First-principles data

GLLB-SC predicts that Rb4Si2GeCS2 [Cm] (under uniaxial strain of +0.8% in the [100] direction) has an effective mass of electrons of 0.81 mₑ.
SevenNet-0+D3(BJ) (machine-learned potential) gives BaSrHfZrO6 [F-43m] a V/N of 14.6 A^3/atom.
GGA-PBE gives Cs3LuI3Br3 [R3m] (pressurized to 1 GPa) a V/N of 47.4 A^3/atom.
r2SCAN+D3(BJ) gives In8TeS3Se4 [P3m1] (+1% uniaxial strain along [1-100]) a lattice parameter a of 4.032 Å, a unit-cell parameter c of 33.49 Å, a ρ of 5.168 g/cc, an average nearest-neighbour interatomic distance of 2.627 Å, a d_min(Se–first shell) of 2.641 Å and a first-shell Se bond distance (max.) of 2.649 Å.
WC predicts that a 2D sheet of ZrPtSe2Te2 (-1.5% in-plane biaxial strain) (remark: doubtful) has a CBM depth below vacuum of 4.54 eV.
SevenNet-0 (machine-learned potential) gives W2GeSi3 [C2/m] (under uniaxial strain of +0.5% in the [100] direction) a total energy per atom referenced to zero strain of 0.181 meV/atom and a longitudinal stress in uniaxial tension (+) or compression (−) of 0.886 GPa.
PET-OMAD-S (machine-learned potential) predicts that TaRu [P4/mmm] has a V/N of 15.5 A^3/atom. As measured, it has a volume of 15.37 Å³/atom (diffraction).
SevenNet-0 (machine-learned potential) gives WC-type molybdenum phosphide (pressurized to 4.5 GPa) a V/N of 14.3 A^3/atom. As measured, MoP (P-6m2) at ambient pressure has a volume of 14.35 Å³/atom (diffraction).
GW (G₀W₀@PBE) gives rock-salt NaCl [Fm-3m] a calculated bandgap energy of 8.12 eV. As measured, it has a band gap of 8.8 eV (cubic).
r²SCAN gives RbLuS2 [R-3m] (in the CsLuS2 lattice) an effective mass of electrons of 0.54 mₑ.
GGA-PBEsol gives InAl3O6 [Pm] an effective mass of electrons of 0.34 mₑ.
LDA gives CaMg2AsBi [P3m1] a formation energy from the elements of -0.77 eV atom⁻¹.